DFT results

| Crystal | Space group | Case | Theory | Remark | Calculated bandgap energy [eV] | expt. |
|---|---|---|---|---|---|---|
| KMg₄Sb₃ | R3̄m | - | evGW0@r²SCAN | - | 1.51 | - |
| Cu6AuAl | P-6m2 | - | LDA | - | 0.00 | - |
| ordered Mg₀.₅Zn₀.₅Zr₃O | Fm3̄m | - | HSE12 | - | 0.00 | - |
| Ru2Ir3Ag | P4/mmm | - | LDA | - | 0.00 | - |
| InO₂Sn | R3̄m | - | LDA | - | 0.00 | - |
| Br₆Cs₂W | Fm3̄m | - | AM05 | doubtful: a missing or small moment may come from starting with too little spin, or none | 0.00 | - |
| BaS₂ | I4/mcm | (001) plane strained biaxially by +1% | DD-r²SCANH | - | 2.97 | BaS2 (C2/c): band gap 2.72 eV (nanostructure, diffuse reflectance) |
| Cu₂MgO₂S₂Sr₂ | I4/mmm | - | HSE | - | 2.85 | - |
| MgPdRhY | F4̄3m | - | sX-LDA | - | 0.00 | - |
| As₄BiGa₄In | Imm2 | - | LDA | - | 0.00 | - |
| TaV2MoP4 | Pmm2 | - | r²SCAN | - | 0.00 | - |
| KS₂Y | P3̄m1 | - | HISS | - | 3.92 | KS2Y (R-3m): optical gap 4.01 eV (at room temperature, from photoluminescence excitation spectra, on an Eu-doped single crystal) |
| In₂SSb | P4/mmm | - | HSE | - | 0.00 | - |
| Zn2SnGeN4 | I-4 | +1% uniaxial strain along [001], other dimensions held | HSE | - | 1.96 | - |
| AlNaSe₂ | I4/mcm | - | DD-r²SCANH | - | 4.01 | - |
| Co4CuAgAl2 | Cmmm | - | PBEsol+SOC | - | 0.00 | - |